First-principles data

* cubic LiPd2Sb (Fm-3m): GGA-PBEsol DOS within ~0.2 eV of EF 0.403 states/eV per atom, mean magnitude of the group velocity on the Fermi surface 8.064 10⁵ m/s
* θ-Al2O3 (C2/m), +3.6% uniaxial strain along [100], other dimensions held: BEEF-vdW calculated minimum direct band gap 4.600 eV [measured: unstrained Al2O3 (α, R-3c): band gap 8.8 eV (300 K)]
* C40 VSi2 (P6_222), +1% biaxial strain in the (11-20) plane, other dimensions held: r²SCAN DOS within ~0.2 eV of EF 0.558 states/eV per atom, direction-averaged in-plane stress σip (positive for tension) 4.880 GPa
* trigonal TlNiGaF6 (P312): r²SCAN Debye temperature derived from elastic moduli 245.0 K
* cubic Au6BBi2 (Fm-3m): GGA-PBEsol G_VRH 8.94 GPa, isotropic Young's modulus in the Voigt–Reuss–Hill (VRH) scheme 26.22 GPa, c11 156.3 GPa, c12 116.9 GPa, c44 4.93 GPa, VRH Poisson's ratio 0.466
* RhMnNi2Se8 (C2/m), at 4 GPa: HSE (remark: not the ground state) DOS within ~0.4 eV of EF 0.255 states/eV per atom, spin polarisation of the electronic states near the Fermi level 35.14 %, maximum site-projected spin moment 3.613 μB
* KB2BiO6 (R-3): DD-PBE0 calculated energy gap 4.28 eV
* C8H32B6CrO2 (P21/c): r2SCAN+SOC (remark: not the ground state; doubtful: the run may have ended in a false, metastable or unconverged electronic or spin state) magnetic moment 0.04 Bohr magnetons per atom
* SbAlO3 (R3m): vdW-DF-cx (remark: doubtful: it includes the strain energy of another functional's geometry) heat of formation -2.26 eV atom⁻¹
* monoclinic LaAlSe2 (Cm), at 3 GPa: SCAN+rVV10 absorption edge at α = 10 μm⁻¹ 1.375 eV, optical reflectivity at a wavelength of 589 nm 43.75 %, index of refraction n for 589 nm light 4.070, 589 nm extinction coefficient 1.799, index of refraction n for 193 nm light 2.015, 193 nm extinction coefficient 2.204
* trigonal Ti2SnSSe5 (P3m1): rev-vdW-DF2 atomic volume 22.8 Å³/atom
* tetragonal Ca2Ir3As4 (P4mm), -0.75% uniaxial strain along [001]: r²SCAN atomic volume 19.0 Å³/atom
* CoIrAl2Cu2 (C2/m): LDA (remark: doubtful: the cells may differ in a second way, such as a distortion that only some of them made, so their differences needn't come from the stated change) DOS within ~0.2 eV of EF 0.553 states/eV per atom
* MnCo2Al (P4/mmm): r²SCAN (remark: doubtful: the average over energy may be far from the value at the Fermi level itself, and can even change the other way) DOS within ~0.4 eV of EF 0.652 states/eV per atom
* monoclinic Rb3KHg2Pb2 (Pm): GGA-PBEsol (remark: without LO-TO splitting) highest Γ-point phonon frequency 136 cm^-1
* MnP-type IrSi, +1% biaxial strain in the (001) plane: GGA-PBEsol atomic volume 14.2 Å³/atom [measured: unstrained IrSi (Pnma): volume 13.99 Å³/atom (diffraction)]